Task: estimate the PBEsol result for B20 PtAl (space group P213, No. 198) (biaxially strained by +0.8% in the (111) plane).
Answer: density of states N(E) averaged over approximately E_F ± 0.2 eV 0.206 states/eV per atom, elastic strain energy 1.780 meV/atom and mean biaxial stress (tension positive) 2.406 GPa

Experiment gives TaAl (phase not stated) a resistivity of 27 μΩ cm.
Q: What does PBEsol give for tetragonal TaAl (space group I41/amd, No. 141)?
A: The resistivity ρ at 300 K is 23.3 μΩ cm.

Q: What does r2SCAN give for trigonal AlB3P2As2 (space group P3m1, No. 156) (biaxially strained by -2% in the (0001) plane)?
A: The lowest zone-center optical phonon frequency (negative if imaginary) is 72.67 cm⁻¹.

Task: estimate the PBEsol result for rhombohedral Mg3Ga2O6 (space group R3m, No. 160) (biaxially strained by -0.8% in the (0001) plane).
Answer: elastic strain energy 1.337 meV/atom and mean biaxial stress (tension positive) -2.437 GPa

Q: What does HSE06 give for tetragonal ZrTi2InB (space group P4/mmm, No. 123)?
A: The single-crystal elastic constant C33 is 318.8 GPa, the single-crystal elastic constant C44 is 77.97 GPa, the Voigt-Reuss-Hill Poisson ratio ν_VRH is 0.199, the polycrystalline longitudinal sound velocity is 6.682 km s⁻¹, the polycrystalline transverse sound velocity is 4.096 km s⁻¹ and the Debye temperature from elastic constants is 520.4 K.

Task: estimate the r2SCAN+rVV10 result for rhombohedral NaScAg2Cl6 (space group R3, No. 146).
Answer: ΔH_f -1.69 eV atom⁻¹

Task: estimate the r2SCAN result for CaAl2Si2-type BaMg2As2.
Answer: ρ 4.136 g/cm³, mean nearest-neighbor separation 2.829 angstrom, unit cell dimension a 4.481 angstrom, c lattice constant 7.755 angstrom and shortest interatomic distance involving Mg 2.699 angstrom

Q: What does PET-OMat-S (machine-learned potential) give for NbPtIr4 (space group F-43m)?
A: The ΔH_f is 0.01 eV atom⁻¹.

Task: estimate the PET-OMat-S (machine-learned potential) result for In3S2 (space group R-3m) (on the lattice of Sc3S2).
Answer: lowest zone-center optical phonon frequency (negative if imaginary) 81.30 cm⁻¹

Q: What does PBEsol give for Hf5ZrGa2N2 (space group Amm2) (on the lattice of ZrV5Ga2N2)?
A: The density of states N(E) averaged over approximately E_F ± 0.2 eV is 0.521 states/eV per atom.

Task: estimate the PBEsol result for tetragonal AgPd2Sn (space group P4mm, No. 99) (remark: without LO-TO splitting).
Answer: highest-frequency Γ mode without LO–TO splitting 182 cm⁻¹

Task: estimate the PBEsol result for cubic Hf3RuCN3 (space group Pm-3m, No. 221).
Answer: V/N 11.2 Å^3/atom

Measurements on unstrained GeO2 (P42/mnm) find an electronic permittivity of 4.1 (in the basal plane). Measurements on unstrained GeO2 (tetragonal, rutile, P42/mnm) find a refractive index of 2.05.
Q: What does LDA give for rutile GeO2 ([110] axis strained uniaxially by +1%)?
A: The lowest zone-center optical phonon frequency (negative if imaginary) is 153.4 cm⁻¹, the orientationally averaged electronic relative permittivity ε_r,∞ is 4.337 and the orientationally averaged refractive index in the long-wavelength limit is 2.083.

Q: What does PET-OMAD-S (machine-learned potential) give for rhombohedral LaZnGa2 (space group R-3m, No. 166) (using the LaAuGa2 cell parameters)?
A: The lowest zone-center optical phonon frequency (negative if imaginary) is 35.38 cm⁻¹.

Q: What does MACE-MPA-0 (machine-learned potential) give for cubic LiScPtSn (space group F-43m, No. 216)?
A: The polycrystalline longitudinal sound velocity is 4.444 km s⁻¹, the polycrystalline transverse sound velocity is 2.302 km s⁻¹ and the Debye temperature from elastic constants is 297.1 K.

Q: What does r2SCAN give for tetragonal CaCdF4 (space group I41/amd, No. 141) (remark: doubtful)?
A: The directionally averaged hole effective mass (harmonic mean) is 3.011 mₑ.